Calculations on Sn3GeSi2N8 (Pm) (-1.6% biaxial strain in the (010) plane) with DFT (PBE) yield a length of lattice vector a of 8.232 Å, a unit-cell edge length b of 3.229 Å, a c-axis lattice parameter of 8.296 Å, a theoretical density of 5.167 g/cc, an average nearest-neighbor distance ⟨dNN⟩ of 1.836 Å and a shortest Si–neighbor distance in the first coordination shell of 1.716 Å.

With PBE+U, we obtain for Gd4Ir3Ge8 (Pmm2) a length of lattice vector a of 4.277 Å, a unit-cell edge length b of 4.294 Å and a c-axis lattice parameter of 16.76 Å.

Calculations on Pb₂ZrTiO₆ (No. 123) with DFT (PBE) yield a length of lattice vector a of 4.100 Å, a c-axis lattice parameter of 8.111 Å, a theoretical density of 7.912 g/cc and an average nearest-neighbor distance ⟨dNN⟩ of 2.162 Å.

Calculations on La₂V₂O₉ (No. 12) (at 10 GPa) with DFT (PBEsol) yield a length of lattice vector a of 14.50 Å, a unit-cell edge length b of 3.667 Å, a c-axis lattice parameter of 6.132 Å, a theoretical density of 5.489 g/cc, an average nearest-neighbor distance ⟨dNN⟩ of 1.892 Å and a shortest La–neighbor distance in the first coordination shell of 2.246 Å.

With DFT (PBEsol), we obtain for Ta3SbO10 (P4mm) (at 9 GPa) a length of lattice vector a of 5.249 Å, a c-axis lattice parameter of 8.923 Å, a theoretical density of 5.570 g/cc, an average nearest-neighbor distance ⟨dNN⟩ of 1.870 Å, a shortest O–neighbor distance in the first coordination shell of 1.820 Å and a distance from O to its farthest first-shell neighbor of 1.909 Å.

With rev-vdW-DF2, we obtain for RuPtP₂F₂ (No. 156) (at 1.5 GPa) a length of lattice vector a of 3.408 Å, a c-axis lattice parameter of 9.553 Å, a theoretical density of 6.844 g/cc and an average nearest-neighbor distance ⟨dNN⟩ of 2.283 Å.

Calculations on TiTaMo₆ (No. 123) (at 3 GPa) with DFT (PBE) yield a length of lattice vector a of 4.474 Å, a c-axis lattice parameter of 6.329 Å, a theoretical density of 10.54 g/cc, an average nearest-neighbor distance ⟨dNN⟩ of 2.737 Å, a shortest Ta–neighbor distance in the first coordination shell of 2.747 Å and a distance from Ta to its farthest first-shell neighbor of 2.747 Å.

With DFT (PBE), we obtain for Ag₂Ni₃Sn₂ (No. 12) (+1.5% uniaxial strain along [010]) a length of lattice vector a of 11.89 Å, a unit-cell edge length b of 4.117 Å, a c-axis lattice parameter of 5.393 Å, a theoretical density of 8.426 g/cc, an average nearest-neighbor distance ⟨dNN⟩ of 2.592 Å and a shortest Ag–neighbor distance in the first coordination shell of 2.651 Å.

Calculations on KHgAs (No. 194) with DFT (PBEsol) yield a length of lattice vector a of 4.531 Å, a c-axis lattice parameter of 9.965 Å, a theoretical density of 5.898 g/cc and an average nearest-neighbor distance ⟨dNN⟩ of 2.948 Å. Experiment gives KHgAs (P63/mmc) a = 4.506, c = 9.976 Å (diffraction).

With DFT (PBEsol), we obtain for Ag₃Cl₂F (No. 139) a length of lattice vector a of 3.789 Å, a c-axis lattice parameter of 15.35 Å, a theoretical density of 6.232 g/cc and an average nearest-neighbor distance ⟨dNN⟩ of 2.425 Å.

With r2SCAN meta-GGA, we obtain for Sc₄InBN₆ (No. 156) a length of lattice vector a of 3.457 Å, a c-axis lattice parameter of 15.52 Å, a theoretical density of 4.027 g/cc and an average nearest-neighbor distance ⟨dNN⟩ of 1.974 Å.

Calculations on HfZrO₄ (No. 123) with DFT (PBE) yield a length of lattice vector a of 3.603 Å, a c-axis lattice parameter of 5.096 Å, a theoretical density of 8.377 g/cc and an average nearest-neighbor distance ⟨dNN⟩ of 2.203 Å.

With DFT (PBEsol), we obtain for TlCu₂TaS₄ (No. 40) a length of lattice vector a of 7.286 Å, a unit-cell edge length b of 17.96 Å, a c-axis lattice parameter of 5.474 Å, a theoretical density of 5.941 g/cc, an average nearest-neighbor distance ⟨dNN⟩ of 2.401 Å and a shortest Tl–neighbor distance in the first coordination shell of 3.123 Å. In the lab, it shows a = 7.387, b = 18.092, c = 5.523 Å (diffraction, on the paper's own axes).

With DFT (PBE), we obtain for CdMnO₂ (No. 12) (+1.6% uniaxial strain along [100]) a length of lattice vector a of 5.751 Å, a unit-cell edge length b of 3.204 Å, a c-axis lattice parameter of 5.769 Å, a theoretical density of 6.667 g/cc, an average nearest-neighbor distance ⟨dNN⟩ of 2.230 Å and a shortest Cd–neighbor distance in the first coordination shell of 2.409 Å.

Calculations on ZrTiN₂ (No. 156) (-0.5% biaxial strain in the (0001) plane) with DFT-LDA yield a length of lattice vector a of 3.071 Å, a c-axis lattice parameter of 15.15 Å, a theoretical density of 6.725 g/cc, an average nearest-neighbor distance ⟨dNN⟩ of 2.159 Å, a shortest Zr–neighbor distance in the first coordination shell of 2.231 Å and a distance from Zr to its farthest first-shell neighbor of 2.235 Å.

With DFT (PBEsol), we obtain for NaMgVO₄ (No. 63) (+1% uniaxial strain along [001]) a length of lattice vector a of 5.593 Å, a unit-cell edge length b of 8.766 Å, a c-axis lattice parameter of 6.821 Å, a theoretical density of 3.222 g/cc, an average nearest-neighbor distance ⟨dNN⟩ of 1.827 Å and a shortest V–neighbor distance in the first coordination shell of 1.682 Å.

With DFT (PBE), we obtain for GeSi₄C₅ (No. 160) (+3% biaxial strain in the (0001) plane) a length of lattice vector a of 3.219 Å, a c-axis lattice parameter of 38.20 Å, a theoretical density of 3.561 g/cc, an average nearest-neighbor distance ⟨dNN⟩ of 1.916 Å, a shortest Ge–neighbor distance in the first coordination shell of 1.981 Å and a distance from Ge to its farthest first-shell neighbor of 2.008 Å.

With DFT (PBEsol), we obtain for K₂HgAs (No. 194) a length of lattice vector a of 5.180 Å, a c-axis lattice parameter of 10.51 Å, a theoretical density of 4.810 g/cc, an average nearest-neighbor distance ⟨dNN⟩ of 3.224 Å, a shortest K–neighbor distance in the first coordination shell of 3.457 Å and a distance from K to its farthest first-shell neighbor of 3.521 Å.

With DFT (PBEsol), we obtain for Ba₂LaRuO₆ (No. 148) a length of lattice vector a of 6.054 Å, a c-axis lattice parameter of 14.59 Å, a theoretical density of 6.570 g/cc and an average nearest-neighbor distance ⟨dNN⟩ of 2.156 Å.

Calculations on KNa₄CuSb₂ (No. 166) with DFT (PBEsol) yield a length of lattice vector a of 5.328 Å, a c-axis lattice parameter of 27.09 Å, a theoretical density of 3.278 g/cc and an average nearest-neighbor distance ⟨dNN⟩ of 2.941 Å.

With DFT (PBEsol), we obtain for Pb₂TiSnO₆ (No. 123) (at 5 GPa) a length of lattice vector a of 3.974 Å, a c-axis lattice parameter of 7.899 Å, a theoretical density of 9.013 g/cc, an average nearest-neighbor distance ⟨dNN⟩ of 2.114 Å, a shortest Pb–neighbor distance in the first coordination shell of 2.748 Å and a distance from Pb to its farthest first-shell neighbor of 2.856 Å.

With DFT (PBEsol), we obtain for GaAl₂PAs₂ (No. 156) (at 6 GPa) a length of lattice vector a of 3.872 Å, a c-axis lattice parameter of 9.491 Å, a theoretical density of 4.104 g/cc, an average nearest-neighbor distance ⟨dNN⟩ of 2.354 Å, a shortest P–neighbor distance in the first coordination shell of 2.312 Å and a distance from P to its farthest first-shell neighbor of 2.346 Å.

With DFT (PBE), we obtain for Dy₆Ni₂Ga (No. 71) a length of lattice vector a of 9.227 Å, a unit-cell edge length b of 9.574 Å and a c-axis lattice parameter of 9.962 Å.

With DFT (PBE), we obtain for Mn₃Ir (No. 194) a length of lattice vector a of 5.167 Å, a c-axis lattice parameter of 4.040 Å, a theoretical density of 12.69 g/cc, an average nearest-neighbor distance ⟨dNN⟩ of 2.460 Å, a shortest Mn–neighbor distance in the first coordination shell of 2.424 Å and a distance from Mn to its farthest first-shell neighbor of 2.743 Å. As measured, Mn3Ir (L12 (AuCu3 type), Pm-3m) has a density of 11070 kg/m³, or 11.07 g/cm³.

With DFT (PBE), we obtain for HfTi₃Si₄ (No. 6) (+1.2% biaxial strain in the (001) plane) a length of lattice vector a of 5.139 Å, a unit-cell edge length b of 3.724 Å, a c-axis lattice parameter of 6.577 Å, a theoretical density of 5.731 g/cc, an average nearest-neighbor distance ⟨dNN⟩ of 2.529 Å and a shortest Si–neighbor distance in the first coordination shell of 2.432 Å.

With DFT (PBEsol), we obtain for SnSb2O6 (R3) (R3 order with 80% unlike pairs) a length of lattice vector a of 5.642 Å, a c-axis lattice parameter of 14.73 Å, a theoretical density of 5.622 g/cc and an average nearest-neighbor distance ⟨dNN⟩ of 2.039 Å.

With DFT (PBE), we obtain for FePtGeSi (No. 4) (remark: doubtful) a length of lattice vector a of 4.725 Å, a unit-cell edge length b of 4.638 Å, a c-axis lattice parameter of 5.172 Å, a theoretical density of 10.31 g/cc, an average nearest-neighbor distance ⟨dNN⟩ of 2.344 Å and a ∠(a, c) of the conventional cell of 91.23 deg.

With DFT (PBEsol), we obtain for Ba2NiWO6 (Fm-3m) a length of lattice vector a of 8.024 Å, a theoretical density of 7.884 g/cc, an average nearest-neighbor distance ⟨dNN⟩ of 2.129 Å, a shortest Ba–neighbor distance in the first coordination shell of 2.838 Å and a distance from Ba to its farthest first-shell neighbor of 2.838 Å. Experimentally, Ba2NiWO6 (Fm-3m) has a = 8.064 Å (diffraction).

Calculations on BaEu₂Cu₄Si₁₆ (No. 139) with PBE+U yield a length of lattice vector a of 6.094 Å and a c-axis lattice parameter of 22.28 Å.

Calculations on Rb₂AgPO₄ (No. 11) (at 3 GPa) with DFT (PBEsol) yield a length of lattice vector a of 5.641 Å, a unit-cell edge length b of 5.649 Å, a c-axis lattice parameter of 7.756 Å, a theoretical density of 5.025 g/cc, an average nearest-neighbor distance ⟨dNN⟩ of 1.940 Å and a shortest P–neighbor distance in the first coordination shell of 1.545 Å.

Calculations on FeCrSi₂ (No. 4) (-1.5% uniaxial strain along [100]) with DFT (PBEsol) yield a length of lattice vector a of 4.426 Å, a unit-cell edge length b of 4.472 Å, a c-axis lattice parameter of 4.515 Å, a theoretical density of 6.096 g/cc, an average nearest-neighbor distance ⟨dNN⟩ of 2.269 Å and a shortest Si–neighbor distance in the first coordination shell of 2.231 Å.

With DFT (PBE), we obtain for CuP₂ (No. 14) (+1% biaxial strain in the (010) plane) a length of lattice vector a of 5.862 Å, a unit-cell edge length b of 4.789 Å, a c-axis lattice parameter of 7.617 Å, a theoretical density of 4.220 g/cc, an average nearest-neighbor distance ⟨dNN⟩ of 2.234 Å and a shortest Cu–neighbor distance in the first coordination shell of 2.271 Å. Measurements on CuP2 (P21/c) find a = 5.8, b = 4.806, c = 7.526 Å (X-ray diffraction, on the paper's own axes). Measurements on unstrained CuP2 (P21/c) find a density of 4.2 g/cm³.